Calculated properties

crystal & space group & case & method & remark & result & observed \\
\hline
RhLi7 & Fm-3m & - & PBEsol+DMFT & - & max. long-lived d moment (PM state) 0.046 μB; maximum equal-time d-shell moment 0.983 μB; quasiparticle mass enhancement 1.041 & - \\
alpha-B2O3 & - & [0001] axis strained uniaxially by +1.5% & GGA-PBEsol & - & conduction-band effective mass 1.60 m0 & - \\
Ag2MgMnO4 & #10 & biaxially strained by -0.75% in the (001) plane & N12 & - & net magnetization 0.38 μ_B/atom & - \\
Ag2AuRbS2 & #12 & ordered, space group C2/m, 33% unlike pairs & r2SCAN-L & doubtful: it includes the strain energy of another functional's geometry & enthalpy of formation -0.51 eV per atom & - \\
CKNO & #57 & - & SevenNet-0 (machine-learned potential) & - & enthalpy of formation -1.06 eV per atom & - \\
HfWZr2Si4 & Pmm2 & - & HSE06 & - & average DOS within approximately ±0.2 eV of the Fermi level 0.348 states/eV per atom & - \\
ReTe2Cl12 & P-1 & -2.4% uniaxial strain along [001] & r2SCAN-L & - & net magnetization 0.20 μ_B/atom & - \\
Mn4Fe4Ni & I4/mmm & - & MACE-MPA-0 (machine-learned potential) & - & enthalpy of formation 0.06 eV per atom & - \\
V8CrMo3 & C2/m & - & GGA-PBEsol & - & mean atomic volume 13.4 Å3/atom & - \\
MnSe3V & #11 & ε_biax = +2.25% in the (001) plane, all other strains zero & r2SCAN+rVV10 & - & net magnetization 0.00 μ_B/atom & - \\
CsPo & Pbam & +2% biaxial strain in the (001) plane & r²SCAN & - & hole effective mass (harmonic mean over directions) 0.591 m0 & - \\
AgINi2O6 & #146 & biaxially strained by +2% in the (0001) plane & HSE06 & not the ground state & highest spin magnetic moment among all atomic sites 1.780 μB; total energy per atom referenced to zero strain 7.577 meV/atom; ⟨σ∥⟩ (tension positive) 5.135 GPa & - \\
ordered Zr0.5Ti0.5Si0.75Ge0.25Te & #6 & - & GGA-PBEsol & - & mean atomic volume 19.9 Å3/atom & - \\
CIn2Sn & #194 & - & r2SCAN+SOC & - & enthalpy of formation 0.60 eV per atom & - \\
AgIn2Zn & #166 & biaxially strained by -1.2% in the (0001) plane & r²SCAN & - & mean atomic volume 20.3 Å3/atom & - \\
C20H17ClN2O4 & #1 & pressure: 8 GPa & evGW0@PBEsol & - & calculated lowest direct bandgap 5.053 eV & - \\
GeHf2In4O12 & #1 & - & GGA-PBEsol & - & conduction-band effective mass 0.28 m0 & - \\
ZrNbRu2Co2 & Imm2 & - & r²SCAN & - & average DOS within approximately ±0.2 eV of the Fermi level 1.111 states/eV per atom & - \\
C4H8N10O8 & #2 & biaxially strained by -1.6% in the (010) plane & r2SCAN+rVV10 & - & calculated lowest direct bandgap 2.875 eV & - \\
wurtzite InSb & P63mc & +1.2% uniaxial strain along [0001] & MS-PBEl & - & mean atomic volume 35.8 Å3/atom & unstrained InSb (F-43m): volume 33.98 Å³/atom (diffraction) \\
MoPt3S8 & #12 & - & vdW-DF-C09 & not the ground state & net magnetization 0.13 μ_B/atom & - \\
MgPdPt4Sb & #123 & biaxially strained by +1.5% in the (001) plane & HSEsol & - & average DOS within approximately ±0.2 eV of the Fermi level 0.281 states/eV per atom & - \\
CaIn2O6Sn & #148 & - & r²SCAN & - & bulk modulus B0 102 GPa & - \\
ordered Ga0.5Al0.5As0.25Sb0.75 & #5 & - & vdW-DF2 & - & enthalpy of formation -0.32 eV per atom & - \\
ScRuZn5 & P4/mmm & - & r²SCAN & - & average DOS within approximately ±0.2 eV of the Fermi level 0.555 states/eV per atom; shear modulus (VRH average) 29.61 GPa; VRH-averaged elastic modulus E 80.38 GPa; single-crystal elastic constant C11 157.3 GPa; single-crystal elastic constant C12 36.17 GPa; single-crystal elastic constant C13 85.01 GPa & - \\
ordered In0.125Ga0.375Al0.5P & #160 & - & r²SCAN & - & hole effective mass (harmonic mean over directions) 0.405 m0 & - \\
ordered In0.5Ga0.5P0.25Sb0.75 & #156 & biaxially strained by -0.8% in the (0001) plane & r²SCAN & - & lattice parameter along the a axis 4.326 Å; c 14.52 Å; volumetric mass density 5.402 g/cm³; mean nearest-neighbor separation 2.644 Å; d_min(P–first shell) 2.559 Å; d_max from P to its first coordination shell 2.578 Å & - \\
BaNaSe3Y & #63 & in the BaYAgSe3 lattice & GW (G₀W₀@r2SCAN) & - & calculated lowest direct bandgap 2.980 eV & - \\
O12Sc6Te & #148 & - & MACE-MPA-0 (machine-learned potential) & - & mean atomic volume 11.8 Å3/atom & - \\
B2CdO4 & #87 & - & TASK & - & calculated energy gap 4.40 eV & - \\
Ag2CdSe3SiTe & #8 & pressure: 1 GPa & r2SCAN-L & - & hole effective mass (harmonic mean over directions) 0.902 m0 & - \\
La2O2Y & #139 & [100] axis strained uniaxially by +1.2% & GGA-PBEsol & - & average DOS within approximately ±0.2 eV of the Fermi level 1.504 states/eV per atom; total energy per atom referenced to zero strain 1.035 meV/atom; uniaxial normal stress (compression negative) 0.823 GPa & - \\